{"compound": "ordered PbS0.5Se0.25Te0.25", "space_group": "P4mm", "method": "PET-OMat-S (machine-learned potential)", "volume [Å3/atom]": 30.4}
{"compound": "SnIn2Pd6Sb", "space_group": "Pmm2", "method": "PBEsol", "volume [Å3/atom]": 18.4}
{"compound": "ordered Sc0.25In0.25Al0.5N", "space_group": "P3m1", "method": "PBEsol", "volume [Å3/atom]": 12.6}
{"compound": "InLiK2As2", "space_group": "Cmce", "method": "HSE06", "volume [Å3/atom]": 26.9, "measured": "volume = 26.55 Å³/atom (diffraction)"}
{"compound": "LuOBr", "space_group": "R-3m", "method": "optB88-vdW", "remark": "doubtful: the cell isn't fully relaxed", "volume [Å3/atom]": 19.9, "measured": "LuOBr (P4/nmm): volume = 19.73 Å³/atom (293 K, diffraction)"}
{"compound": "IrCs3F6", "space_group": "C2/m", "method": "SevenNet-l3i5 (machine-learned potential)", "volume [Å3/atom]": 22.3}
{"compound": "ordered AgTe0.5SSe0.5", "space_group": "Cmc2_1", "method": "r2SCAN", "volume [Å3/atom]": 26.8}
{"compound": "CsRb3F8", "space_group": "Immm", "method": "PBEsol", "volume [Å3/atom]": 19.0}
{"compound": "WTa4C5", "space_group": "C2/m", "method": "MACE-MPA-0 (machine-learned potential)", "volume [Å3/atom]": 11.1}
{"compound": "L12 Ni3Pt", "method": "LDA", "volume [Å3/atom]": 11.3}
{"compound": "Zr2B", "space_group": "C2/m", "method": "optB88-vdW", "volume [Å3/atom]": 16.8}
{"compound": "Ni5Cr", "space_group": "P-62m", "method": "r2SCAN", "remark": "doubtful", "volume [Å3/atom]": 10.9}
{"compound": "NiLaO6I", "space_group": "P312", "method": "CHGNet 0.3.0+D3(BJ) (machine-learned potential)", "volume [Å3/atom]": 13.6}
{"compound": "Cu2Ag3", "space_group": "C2/m", "method": "r2SCAN", "volume [Å3/atom]": 15.0}
{"compound": "Sb2CrS6", "space_group": "C2/m", "method": "r²SCAN+rVV10", "volume [Å3/atom]": 21.8}
{"compound": "Sb4O2S2TeSe", "space_group": "Cm", "method": "r²SCAN+D3(BJ)", "volume [Å3/atom]": 23.7}
{"compound": "Sc3Y5As8", "space_group": "R-3m", "method": "N12-SX", "volume [Å3/atom]": 22.7}
{"compound": "PdRb2Cl3I", "space_group": "Amm2", "method": "PBEsol", "volume [Å3/atom]": 33.7}
{"compound": "Al2CuPd", "space_group": "Fm-3m", "method": "MACE-MPA-0 (machine-learned potential)", "volume [Å3/atom]": 13.8}
{"compound": "SnHgK2Te4", "space_group": "I-42m", "method": "PBEsol", "volume [Å3/atom]": 33.1}
{"compound": "TaNa3Te4", "space_group": "R3m", "method": "HSE06", "volume [Å3/atom]": 32.5}
{"compound": "rutile-type zirconia", "space_group": "P4_2/mnm", "method": "rigid-ion Morse (force field)", "volume [Å3/atom]": 12.8, "measured": "ZrO2 (P21/c): volume = 11.88 Å³/atom (diffraction)"}
{"compound": "MgSc5Ni6", "space_group": "Immm", "method": "PBEsol", "volume [Å3/atom]": 15.0}
{"compound": "ordered Mg0.5Zn0.25Cd0.25S", "space_group": "Cm", "method": "PBEsol", "volume [Å3/atom]": 22.2}